Task: estimate the DFT (PBE) result for w-BN (P63mc) (-2.25% biaxial strain in the (0001) plane) (remark: without LO-TO splitting).
Answer: highest Γ-point phonon frequency 1142 cm⁻¹
When unstrained BN (hexagonal layered (h-BN), P63/mmc) is measured, the highest zone-centre phonon is 1365 cm⁻¹ (powder, Raman spectroscopy).

Q: What does PBE+D3(BJ) give for niobium oxide diiodide (NbOI$_{2}$) (#5) (-3% axial strain in the [001] direction)?
A: The atomic volume is 26.3 A^3/atom.

Q: What does DFT (PBE) give for Ca$_{2}$Bi (#139)?
A: The cell length a is 4.868 Å, the lattice parameter c is 17.03 Å, the crystal density is 4.759 g/cc and the mean nearest-neighbour (NN) spacing is 3.276 Å.
When it is measured, a = 4.72, c = 16.54 Å (diffraction).

Q: What does DFT (PBE) give for Fe4CdB4Pb (Cmmm)?
A: The cell length a is 2.961 Å, the unit-cell parameter b is 13.12 Å, the lattice parameter c is 5.758 Å, the crystal density is 8.702 g/cc, the mean nearest-neighbour (NN) spacing is 2.108 Å and the shortest B–neighbor distance in the first coordination shell is 1.737 Å.